Within HSE06, Cs₂LiScBr₆ [Fm3̄m] is found to have a theoretical band gap of 4.39 eV.
Within r2SCAN+rVV10, Mn2VBr6 [P2/m] is found to have an energy relative to competing phases of 31 meV per atom.
Within r2SCAN+rVV10, KLi₂(OH)₃ [Ama2] is found to have a net spin moment of 0.00 μB per atom.
Within r2SCAN+D4, Si₃(NH₃)Cl₁₁N [R3] is found to have a net spin moment of 0.00 μB per atom.
Within r²SCAN, LiBePO4 [I-4] is found to have a theoretical band gap of 7.42 eV.
Cs₂Zn₃Al₃P₆ [R32] was studied in r²SCAN, where its enthalpy of formation equals -0.58 eV per atom.
Within HSE06, LiMnPO4 [Pnma] is found to have a largest atomic magnetic moment of 4.25 μ_B, a magnetisation μ_0M of 0.00 T and an energy of the lowest non-ferromagnetic order relative to the ferromagnetic state of -14 meV per magnetic atom. As measured, it has an ordered moment of 4.29 μB (olivine, for Mn).
TiVO3 [R-3] was studied in r2SCAN+rVV10, where its enthalpy of formation equals -3.04 eV per atom.
Cs2CdPtCl6 [I4/mmm] was studied in r²SCAN, where its net spin moment equals 0.00 μB per atom.
ReTcCl8 [Pc] was studied in r2SCAN+rVV10, where its net spin moment equals 0.40 μB per atom.
SrGe2Br6 [R3] was studied in rev-vdW-DF2, where its enthalpy of formation equals -1.07 eV per atom.
Within the RPA on the volume (on PBEsol's orbitals), MgSO₃·5H₂O [P1] is found to have a RPA equilibrium volume of 8.53 A^3/atom.
Within r²SCAN, Li₂CoGe [F4̄3m] is found to have a crystal density of 4.70 g/cc, an E_coh per atom of 3.11 eV per atom and a N(E_F) of 0.32 per eV per atom.
Within r²SCAN, CuPS [Pnma] is found to have a cell volume per atom of 17.3 A^3/atom.
CrCl₂ [I4/mmm] was studied in PBE, where its enthalpy of formation equals -0.94 eV per atom. Experimentally, CrCl2 (orthorhombic, Pnnm) has a formation enthalpy of -94.5 kcal/mol (298 K).
Within r2SCAN+rVV10, BaS·8H₂O [Amm2] is found to have a net spin moment of 0.00 μB per atom.